Computed values

HgCl in I4/mmm
functional: r2SCAN+D3(BJ)
theoretical energy band gap: 2.67 eV
expt.: band gap = 3.5 eV

zinc-blende AlSb
functional: DFT (PBEsol)
G_H: 29.09 GPa
Young's modulus (Voigt–Reuss–Hill average): 73.97 GPa
C11: 80.79 GPa
C12: 40.49 GPa
C44: 37.20 GPa
expt.: shear modulus = 31.9 GPa, Young's modulus = 79.4 GPa (zincblende, isotropic polycrystal average), C11 = 89.39 GPa (sphalerite, 300 K, ultrasonic wave propagation), C12 = 43.4 GPa, C44 = 40.7 GPa (cubic)

TiSiC2 in P3m1
functional: DFT (PBEsol)
theoretical energy band gap: 0.57 eV

CaCo2CO in Fmmm, at 2 GPa
functional: DFT (PBE)
DOS near E_F (about ±0.2 eV): 0.487 states/eV per atom

FeNiHg4 in P6222
functional: DFT (PBE)
E_form: 0.26 eV atom⁻¹

Ge2CO2 in I-4m2, +1% biaxial strain in the (001) plane, other dimensions held
functional: PBE+D3(BJ)
strain energy: 2.107 meV/atom
mean in-plane stress (negative in compression): 3.045 GPa

PbRb2O2 in P212121
functional: MACE-MPA-0 (machine-learned potential)
G_H: 10.73 GPa
Young's modulus (Voigt–Reuss–Hill average): 25.71 GPa
Poisson's ratio (Voigt–Reuss–Hill average): 0.198
longitudinal wave speed c_L in a polycrystal: 2.347 km s⁻¹
isotropic aggregate V_S: 1.440 km s⁻¹
elastic-constant Debye temperature T_D: 159.1 K

cubic Cs3Sb in Fm-3m, -3% uniaxial strain along [110], other dimensions held
functional: DFT (PBE)
strain energy: 3.069 meV/atom
σ (uniaxial, tension positive): -0.638 GPa

GaAlIn2Sb4 in Pm
functional: PET-OMat-S (machine-learned potential)
lowest q = 0 optical phonon frequency ν_opt (minus sign if imaginary): 32.93 cm^-1

Cr2Ti5N7 in C2/m, C2/m order with 38% unlike pairs
functional: DFT (PBE)
magnetic moment: 0.23 Bohr magnetons per atom

anatase-type SnO2, at 9 GPa
functional: DFT (PBEsol)
remark: doubtful
length of lattice vector a: 3.962 angstrom
c-axis length: 9.987 angstrom
mean nearest-neighbour distance: 2.029 angstrom
average distance from the Sn site to its 6 nearest neighbors: 2.039 angstrom

GeSi9 in Cm, at 6 GPa
functional: SevenNet-l3i5 (machine-learned potential)
volume: 19.5 A^3/atom

SnGeS4 in P-3m1
functional: rVV10
lowest q = 0 optical phonon frequency ν_opt (minus sign if imaginary): 30.42 cm^-1

Pt4ZrLu in F-43m
functional: PET-OMat-S (machine-learned potential)
volume: 18.0 A^3/atom

ilmenite NbLiO3
functional: DFT (PBEsol)
volume: 11.0 A^3/atom
expt.: volume = 11.26 Å³/atom (diffraction)

Hf4CN3 in I4/mmm
functional: PET-OMAD-S (machine-learned potential)
volume: 11.6 A^3/atom

ZrTe2, nanosheet, +1.5% biaxial strain in its plane
functional: DFT (PBEsol)
remark: without LO-TO splitting
highest-frequency Γ mode without LO–TO splitting: 208 cm^-1

V3NiSrO8 in R-3m
functional: PBE+U
E_form: -2.41 eV atom⁻¹

GdKC2O6 in C2/c
functional: PBE+U
theoretical band gap on the k-point mesh, which may exceed the true gap (0 if below 0.1 eV): 4.05 eV

SnK2As2 in Ibam
functional: r2SCAN meta-GGA
remark: doubtful
effective mass of electrons: 0.19 m₀

FeCoPtNi in Pmmm, -1.6% biaxial strain in the (001) plane
functional: DFT (PBE)
volume: 12.2 A^3/atom

ordered Cd0.5Zn0.5S in P3m1, +2.4% biaxial strain in the (0001) plane
functional: DFT (PBEsol)
strain energy: 8.291 meV/atom
mean in-plane stress (negative in compression): 2.415 GPa

Na2S in P63/mmc, at 8 GPa
functional: DFT-LDA
effective mass of electrons: 0.25 m₀

GaGe3 in Fm-3m
functional: DFT-LDA
volume: 17.8 A^3/atom